Formula & Symmetry & Case & Functional & Remark & Result & expt. \\
\hline
ordered Ga$_{0.5}$Al$_{0.5}$N & #26 & - & DD-RSH-CAM & - & computed E$_{g}$ 5.0 eV & - \\
CsMgZnBO$_{3}$Br$_{2}$ & #146 & - & PBE0 & - & computed E$_{g}$ 6.2 eV & - \\
TaRu3B & Pm-3m & - & r2SCAN+rVV10 & - & E$_{f}$ -0.3 eV/atom & - \\
ordered ZnS$_{0.25}$Se$_{0.75}$ & #8 & (001) in-plane biaxial strain of -1.5% & DFT (r2SCAN) & - & lowest optical-branch frequency at the BZ center (negative for an imaginary mode) 55.24 cm^-1; mean electronic dielectric constant ε$_{∞}$ 6.158; zero-frequency electronic refractive index (directional average) 2.482 & - \\
K$_{2}$MgH$_{3}$F & #71 & (001) in-plane biaxial strain of -1% & HSE06+BSE & - & E$_{b}$^exc of the direct-exciton ground state 0.830 eV; optical gap (lowest bright exciton) 4.202 eV; BSE refractive index at 589 nm 1.878 & - \\
TiN (titanium nitride) & #160 & - & DFT (r2SCAN) & doubtful & bulk resistivity at room temperature 49 micro-ohm cm & TiN (fcc, Fm-3m): resistivity = 21.7 μΩ cm (293 K) \\
Au$_{3}$SbSe$_{4}$ & #215 & - & DFT (r2SCAN) & - & lowest optical-branch frequency at the BZ center (negative for an imaginary mode) -35.01 cm^-1 & - \\
CuV$_{2}$O$_{6}$ (copper metavanadate) & #2 & uniaxial strain ε = +1% along [001] & PBEsol+DMFT & - & computed E$_{g}$ 2.2 eV & - \\
TaIrCoAl & #160 & (110) in-plane biaxial strain of -3% & SCAN0 & - & net spin moment 0.0 μ_B/atom & - \\
CdPbGeO$_{4}$ & #26 & (100) in-plane biaxial strain of +0.8% & DFT (PBEsol) & - & lowest optical-branch frequency at the BZ center (negative for an imaginary mode) 54.80 cm^-1 & - \\
Rb$_{2}$TlAsO$_{4}$ & #44 & - & DFT (PBEsol) & doubtful & hole effective mass (harmonic mean over directions) 1.080 mₑ & - \\
NiAuIn & #74 & uniaxial strain ε = +2% along [010] & HISS+SOC & - & DOS within ~0.2 eV of E$_{F}$ 0.327 states/eV per atom; strain energy 1.569 meV per atom; applied uniaxial stress (σ > 0 for tension) 1.523 GPa & - \\
CaZrO$_{3}$ (calcium zirconate) & #161 & - & hybrid DFT (HSE06) & - & unit-cell parameter a 5.641 Å; c lattice constant 14.35 Å; density 4.517 g/cm3; average distance from each atom to its closest neighbor 2.103 Å & CaZrO3 (perovskite type, Pnma): density = 4.621 g/cm³ (X-ray cell volume) \\
Zr$_{2}$InB$_{2}$ & #65 & - & DFT (PBEsol) & - & bulk elastic modulus 120 GPa & - \\
AgIn$_{2}$PS$_{2}$ & #119 & - & DFT (PBEsol) & - & C$_{44}$ 25.20 GPa; Hill-averaged Poisson ratio 0.358; speed of sound (longitudinal, polycrystalline) 4.292 km s⁻¹; polycrystalline transverse sound velocity 2.020 km s⁻¹; Debye temperature from elastic constants 233.4 K & - \\
K2TeBr4I2 & I4/m & - & DFT (r2SCAN) & - & ε$_{s}$ 9 & - \\
Pb$_{3}$P$_{4}$ & #215 & - & DFT (r2SCAN) & - & density 6.403 g/cm3; average distance from each atom to its closest neighbor 2.645 Å; unit-cell parameter a 5.782 Å; average Pb-site bond length (4 nearest neighbors) 2.645 Å & - \\
ZnVN2 & R-3m & - & BLYP & - & DOS within ~0.2 eV of E$_{F}$ 0.709 states/eV per atom; average Fermi velocity 2.462 10⁵ m/s & - \\
K$_{2}$ZrH$_{6}$ & #189 & - & MS2 & - & E$_{f}$ -0.4 eV/atom & - \\
Zn2BN2Cl & C2/c & - & PET-MAD-S 1.6 (machine-learned potential) & without LO-TO splitting & highest Γ-point phonon frequency 1713 cm^-1 & - \\
LaPd$_{5}$P & #123 & - & PET-OMat-S (machine-learned potential) & - & E$_{f}$ -0.7 eV/atom & - \\
cesium sodium iron chloride double perovskite & - & - & hybrid DFT (HSE06) & - & computed E$_{g}$ 3.1 eV & band gap = 2.07 eV \\
TaMn$_{3}$S$_{8}$ & #166 & - & rVV10 & - & net spin moment 0.7 μ_B/atom & - \\
AlGa2Ge & P4/mmm & - & DFT (r2SCAN) & - & c-axis resistivity scaling figure of merit (ρ$_{0λ}$) 5.418 10⁻¹⁶ Ω m² & - \\